Calculated properties

Task: estimate the RPBE result for the (11-20) surface of MgZnSe2 [R3m] (4.0 Å film).
Answer: ionisation energy 6.13 eV

Task: estimate the PBE0@PBE result for the (010) surface of InGaAlAs3 [Imm2] (10.4 Å film).
Answer: ionisation energy 5.70 eV

Task: estimate the r2SCAN result for the (010) surface plane of Cd3ZnTe4 [Cm] (film thickness 6.8 Å).
Answer: ionisation energy 5.66 eV

Q: What does LDA give for the (110) surface plane of zinc-blende ZnSe (film thickness 12.0 Å)?
A: The ionisation energy is 5.86 eV.
In experiments on it, the ionisation energy is 6.82 eV ((110) face).

Task: estimate the PBE result for the (11-20) surface plane of CdHgSSe [P3m1] (film thickness 4.3 Å).
Answer: ionisation energy 5.79 eV

Q: What does PBEsol give for the (100) surface plane of MgZn2Te3 [Imm2] (film thickness 6.5 Å)?
A: The ionisation energy is 5.35 eV.

Task: estimate the HSE06 result for the (11-20) surface plane of MgCdZn2S4 [P3m1] (film thickness 9.8 Å).
Answer: ionisation energy 6.85 eV

Task: estimate the RPBE result for the (110) surface plane of half-Heusler HfNiSi (film thickness 8.1 Å).
Answer: ionisation energy 3.83 eV

Q: What does HSE06 give for a thin (100)-oriented layer of ScIn3Te4 (~8 Å thick)?
A: The ionisation energy is 5.25 eV.

Task: estimate the PBEsol result for a 2D form of SnCrTe3.
Answer: ionisation energy 4.83 eV

Task: estimate the LDA result for the (11-20) surface plane of B2AsSb [R3m] (film thickness 8.9 Å).
Answer: ionisation energy 5.11 eV

Q: What does PBE give for a 2D form of GeCrTe3?
A: The ionisation energy is 4.83 eV.

Q: What does PBE give for the (11-20) surface plane of MgHgZnTe3 [P3m1] (film thickness 9.0 Å)?
A: The ionisation energy is 5.26 eV.

Task: estimate the PBE+D3(BJ) result for a 2D form of InS [P6_3/mmc] (N = 4 layers).
Answer: ionisation energy 5.91 eV

Q: What does PBE give for the (100) surface plane of TaNbO5 [Pmn2_1] (film thickness 9.6 Å)?
A: The ionisation energy is 6.01 eV.

Task: estimate the LDA result for the (100) surface plane of tetragonal KHF2 (film thickness 8.2 Å).
Answer: ionisation energy 8.62 eV

Task: estimate the BLYP+D3 result for the (11-20) surface plane of GeSiC2 [R3m] (H-terminated 4.7 Å slab).
Answer: ionisation energy 4.76 eV

Q: What does rSCAN give for a sheet of In2SeS [P-3m1] (1 layer) (remark: doubtful)?
A: The ionisation energy is 6.45 eV.

Q: What does revTPSS give for the (001) surface plane of rutile HfO2 (film thickness 8.0 Å)?
A: The ionisation energy is 5.17 eV.

Q: What does LDA give for a 2D form of InTe [P6_3/mmc] (layer number N = 1)?
A: The ionisation energy is 5.69 eV.

Q: What does LDA give for the (11-20) surface of CdZnTe2 [P3m1] (4.4 Å film)?
A: The ionisation energy is 5.72 eV.

Task: estimate the r2SCAN result for a 2D form of Cd2SbPO6 (remark: doubtful).
Answer: ionisation energy 6.53 eV

Task: estimate the LDA result for the (0001) surface plane of ScInO3 [R-3] (film thickness 4.7 Å).
Answer: ionisation energy 5.67 eV

Q: What does LDA give for a 2D form of Ga2TeSe [P6_3mc] (N = 2 layers) (remark: doubtful)?
A: The ionisation energy is 5.69 eV.